Simulation summary

| formula | space group | system | method | atomic volume [A^3/atom] | observed |
|---|---|---|---|---|---|
| ThCr2Si2-type KNi2Se2 | - | - | r²SCAN | 20 | volume = 20.49 Å³/atom (diffraction) |
| Li2BeH4 | Pna2_1 | ISPIN = 1 | r²SCAN | 9 | Li2BeH4 (P21/c): volume = 8.76 Å³/atom (293 K, diffraction) |
| HgNiBr4 | R-3m | - | r2SCAN+rVV10 | 26 | - |
| KNaNiO3 | Cmcm | - | r2SCAN+U | 13 | - |